Calculated properties

Formula & Symmetry & System & Functional & Remark & Result & experiment \\
\hline
GaS & - & atomically thin sheet & HSE06@PBE & - & calculated band gap 3.36 eV & - \\
InAlPAs & #156 & - & HSE06 & - & calculated smallest direct gap 2.086 eV & - \\
Co2FeAl & Cmmm & Cmmm order with 50% unlike pairs & MS2 & - & density of states within about 0.4 eV of the Fermi level 0.318 states/eV per atom; spin polarisation near the Fermi level 39.96 %; largest spin moment on one atom 2.792 μB & CoFe0.5Al0.5 (Pm-3m): ordered moment = 2.68 μB (film, 10 nm, for Fe, 300 K, XMCD sum rules) \\
BePr3PTe4 & #215 & - & PBEsol & - & volume 32.2 Å³ per atom & - \\
AgRh3Fe2O8 & R3m & - & r²SCAN & - & net moment 0.00 μB per atom & - \\
HfVC & #156 & - & MACE-MPA-0 (machine-learned potential) & - & shear modulus (Hill average) 63.49 GPa; Young's modulus (Hill average) 166.9 GPa; elastic constant C11 277.4 GPa; elastic constant C12 75.77 GPa; elastic constant C13 86.51 GPa; elastic constant C33 296.5 GPa & - \\
cubic CsPbF3 & - & - & WC & - & hole mass (harmonic mean over directions) 0.333 m_e & - \\
BaSnNCl & R3m & - & PBEsol & - & density 5.275 g/cm³; mean distance to the nearest neighbour 2.702 Å; lattice constant a 3.800 Å; lattice constant c 23.06 Å; mean distance from the Ba site to its 6 nearest neighbours 2.890 Å & - \\
zinc-blende CuCl & #216 & relaxed from R3m & GFN1-xTB (tight binding) & - & volume 20.9 Å³ per atom & volume = 19.90 Å³/atom (diffraction) \\
Ni5Ga2P & #55 & - & PBE & - & volume 11.7 Å³ per atom & - \\
Co4GeSi3 & #4 & uniaxial [010] strain of +3.6% & PBEsol & - & density of states within about 0.4 eV of the Fermi level 0.536 states/eV per atom; energy relative to the unstrained cell 9.317 meV/atom; uniaxial stress, positive in tension 7.390 GPa & - \\
IrIn6Si2O8 & #225 & under biaxial strain of -2.4% in the (001) plane & PBE & - & energy relative to the unstrained cell 6.770 meV/atom; mean in-plane stress, positive in tension -2.747 GPa & - \\
W2GeSi3 & C2/m & - & PBEsol & - & lattice constant a 9.141 Å; lattice constant b 9.146 Å; lattice constant c 4.569 Å; density 10.53 g/cm³; mean distance to the nearest neighbour 2.613 Å; β of the conventional cell 119.9 ° & - \\
LaSi2 & I4/mmm & - & PBEsol & - & volume 24.6 Å³ per atom & - \\
β-H2CdO2 & - & under biaxial strain of +0.5% in the (0001) plane & HSE06@PBE & - & calculated band gap 3.28 eV & H2CdO2 (P-3m1): band gap = 4.45 eV (nanostructure, 40 nm, optical absorption) \\
ZrMoN2 & #187 & under biaxial strain of +3% in the (0001) plane & r²SCAN & - & density of states within about 0.2 eV of the Fermi level 0.210 states/eV per atom; mean Fermi velocity 2.328 10⁵ m/s & - \\
CuGaAsBr & I212121 & -2.25% uniaxial strain along [100] & PET-OMAD-S+D3(BJ) (machine-learned potential) & - & volume 22.1 Å³ per atom & - \\
YScAlN3 & Cm & +2% uniaxial strain along [010] & r²SCAN & - & volume 11.6 Å³ per atom & - \\
ZnInAlO4 & #74 & - & MACE-MPA-0+D3(BJ) (machine-learned potential) & - & shear modulus (Hill average) 74.64 GPa; Young's modulus (Hill average) 195.1 GPa; Poisson's ratio (Hill average) 0.307; longitudinal speed of sound in a polycrystal 6.862 km/s; transverse speed of sound in a polycrystal 3.621 km/s; elastic Debye temperature 537.1 K & - \\
PbSnSSe & #160 & - & PBE & - & volume 27.3 Å³ per atom & - \\
PdNiGe & P4/nmm & - & BLYP & - & calculated band gap 0.00 eV & - \\
HfVN2 & #187 & - & PBEsol & - & energy of formation -1.39 eV per atom & - \\
BaSrTi2O6 & #123 & +1.5% biaxial strain in (001), no Poisson relaxation & LDA & doubtful & hole mass (harmonic mean over directions) 1.101 m_e & - \\
Au3In4Sn2 & P3m1 & - & LDA & doubtful: it includes the strain energy of another functional's geometry & energy of formation -0.22 eV per atom & - \\
Hf3SnO8 & #115 & - & r²SCAN & - & volume 11.1 Å³ per atom & - \\
Ta4Co7Ge6 & #229 & - & MACE-MPA-0 (machine-learned potential) & - & volume 13.5 Å³ per atom & - \\
W2Se3Te & #187 & P3m1-ordered, unlike-pair fraction 15% & LDA & - & mean electron mass 0.54 electron masses & - \\
Pd3Zn3SnGe & #6 & - & PBEsol & - & volume 15.2 Å³ per atom & - \\
LuYAl2O6 & #123 & - & PBE & - & calculated band gap 2.96 eV & - \\
Ba2CoMoO6 & #225 & under biaxial strain of -2% in the (001) plane & PBEsol & - & net moment 0.30 μB per atom & - \\
MoSn3S8 & R-3m & - & r²SCAN & not the ground state & largest spin moment on one atom 1.520 μB & - \\
LiCrSnO4 & #74 & - & PBE+U & - & energy of formation -2.28 eV per atom & - \\